{"compound": "NbRhCo2", "space_group": "P4/mmm", "method": "DFT (PBE)", "density of states within about 0.2 eV of the Fermi level [states/eV per atom]": 0.863, "mean Fermi velocity [10⁵ m/s]": 3.147}
{"compound": "trigonal lithium niobate", "method": "GLLB-SC", "remark": "doubtful", "mean electron mass [electron masses]": 1.28}
{"compound": "L12 InPt3", "system": "-1% biaxial strain in the (001) plane", "method": "DFT (PBEsol)", "density of states within about 0.2 eV of the Fermi level [states/eV per atom]": 0.730, "mean Fermi velocity [10⁵ m/s]": 3.979, "Drude plasma energy (mean over directions) [eV]": 4.974, "Drude plasma energy (in the basal plane) [eV]": 5.052, "Drude plasma energy (along c) [eV]": 4.816, "resistivity times mean free path, ρλ (mean over directions) [10⁻¹⁶ Ω m²]": 9.375}
{"compound": "tetragonal CuGeP2", "space_group": "I-42d, tetragonal", "method": "DFT (PBEsol)", "remark": "without LO-TO splitting", "top optical phonon [cm⁻¹]": 357}
{"compound": "trigonal Al3CuAg", "space_group": "P3m1, trigonal", "method": "SevenNet-0 (machine-learned potential)", "volume [Å³ per atom]": 17}
{"compound": "tetragonal ordered Rb0.5Li0.5I", "space_group": "P4/mmm, tetragonal", "method": "DFT (PBEsol)", "remark": "doubtful: the cell and its end members may not have kept one structure", "energy of mixing from RbI and LiI in the Fm-3m structure [meV/atom]": 157.9}
{"compound": "cubic potassium (K)", "space_group": "Im-3m, cubic", "system": "at 3 GPa", "method": "DFT-LDA", "volume [Å³ per atom]": 44, "experiment": "K (Im-3m) at ambient pressure: volume = 72.23 Å³/atom (78 K, diffraction)"}
{"compound": "tetragonal Ti2CN", "space_group": "P4/nmm, tetragonal", "system": "2 + 2 superlattice", "method": "DFT (PBEsol)", "volume [Å³ per atom]": 10}
{"compound": "AlB2-type ScB2", "space_group": "P6/mmm", "method": "DFT (PBEsol)", "volume [Å³ per atom]": 10, "experiment": "volume = 10.08 Å³/atom (diffraction)"}
{"compound": "trigonal TiSiC2", "space_group": "P3m1, trigonal", "method": "WC", "hole mass (harmonic mean over directions) [m_e]": 0.350}
{"compound": "tetragonal lanthanum platinum borocarbide (LaPt2B2C)", "space_group": "I4/mmm, tetragonal", "method": "DFT (PBEsol)", "volume [Å³ per atom]": 13}
{"compound": "L12 AlZr3", "system": "at 6 GPa", "method": "DFT (PBEsol)", "electron-phonon coupling constant λ": 0.400, "electrons' mean free path at 300 K [nm]": 5.174}
{"compound": "CsCl-type rhodium aluminide", "method": "DFT (PBEsol)", "density of states within about 0.2 eV of the Fermi level [states/eV per atom]": 0.297, "mean Fermi velocity [10⁵ m/s]": 5.380, "shear modulus (Hill average) [GPa]": 100.0, "Young's modulus (Hill average) [GPa]": 259.4, "elastic constant C11 [GPa]": 314.3, "elastic constant C12 [GPa]": 162.5}
{"compound": "tetragonal SnCdSe2", "space_group": "P-4m2, tetragonal", "method": "r2SCAN meta-GGA", "density [g/cm³]": 4.844, "mean distance to the nearest neighbour [Å]": 2.737, "lattice constant a [Å]": 4.475, "lattice constant c [Å]": 6.661, "mean distance from the Sn site to its 4 nearest neighbours [Å]": 2.905}
{"compound": "antiperovskite InSc3C", "method": "PBEsol+SOC", "volume [Å³ per atom]": 18}
{"compound": "cuprite (cuprous oxide)", "system": "+0.5% uniaxial strain along [001]", "method": "rigid-ion Morse (force field)", "lowest optical phonon at the zone centre (negative if imaginary) [cm⁻¹]": -33.50}